Computed values

Task: estimate the DFT (PBEsol) result for a Co_Li center in LiIO₃ (space group P3, #143) (1 in every 6 substituted).
Answer: computed widest DOS gap near the Fermi level E_F 1.750 eV and computed E_gap (HOMO-LUMO) 0.224 eV
In the lab, undoped LiIO3 (P63) shows a band gap of 4.37 eV (room-temperature experimental gap).

Task: estimate the TM result for the (10-10) surface of ScAg2InO4 (space group P-3m1) (11.2 Å film).
Answer: computed bandgap energy 0.81 eV